First-principles data

Within SOGGA11, Ag₂Sb (C2/c) (remark: without LO-TO splitting) is found to have a highest optical phonon frequency at Γ of 120 1/cm. Tl2CuAgS2 (P-4m2) was studied in r2SCAN+rVV10, where its density equals 8.150 g/cm³, its average nearest-neighbor distance ⟨dNN⟩ equals 2.731 Å, its Cu–neighbour distance averaged over the 4 closest atoms equals 2.547 Å and its Ag–neighbour distance averaged over the 4 closest atoms equals 2.547 Å. Within GW (G0W0 from r2SCAN), wurtzite ZnTe (P63mc) (+2.4% biaxial strain in the (0001) plane, other dimensions held) is found to have a theoretical direct gap Eg,dir of 2.255 eV. Experiment gives ZnTe (P63mc) a band gap of 2.3 eV (nanostructure, micro-photoluminescence of single nanowires at room temperature). Within DFT-PBEsol, RuSeF (P3m1) (with the lattice vectors of RuSF) (remark: doubtful: the run may have ended in a false, metastable or unconverged electronic or spin state) is found to have a theoretical band gap of 0.00 eV. ZnSnSeTe (Pm) was studied in DFT-r2SCAN (remark: doubtful: the gap is so narrow that the bands may be inverted), where its electron effective mass m* equals 0.16 m_0. Within DFT-r2SCAN, YB (P2₁/m) is found to have a mean density of states in a window of roughly ±0.4 eV centred on EF of 0.612 states/eV per atom. Within DFT-HSE06, Ge5Si (I-4m2) is found to have an a-axis lattice constant of 3.980 Å, a unit-cell edge length c of 16.88 Å, a density of 4.859 g/cm³, an average nearest-neighbor distance ⟨dNN⟩ of 2.430 Å, a distance from germanium to the closest atom in its first coordination shell of 2.413 Å and a first-shell Ge bond distance (max.) of 2.451 Å. Within DFT-PBEsol, MoCoAl5 (P4/mmm) (remark: without LO-TO splitting) is found to have a highest optical phonon frequency at Γ of 378 1/cm. Within SevenNet-0+D3(BJ) (machine-learned potential), Al₂KF₇ (Cmmm) (remark: doubtful: the cell is unstable against strain in DFT) is found to have a bulk modulus B0 of 104 GPa. ordered Hg₀.₅Zn₀.₅Se₀.₅S₀.₅ (Cc) was studied in PET-OMAD-S (machine-learned potential), where its aggregate shear-wave velocity VS equals 1.811 km s⁻¹ and its elastic Debye temperature θD equals 211.2 K. Ba2CuZn (R3m) was studied in MS-PBEl, where its atomic volume equals 38.7 Å^3/atom. Within DFT-PBEsol, NaCsS (R3̄m) is found to have an electron effective mass m* of 0.32 m_0.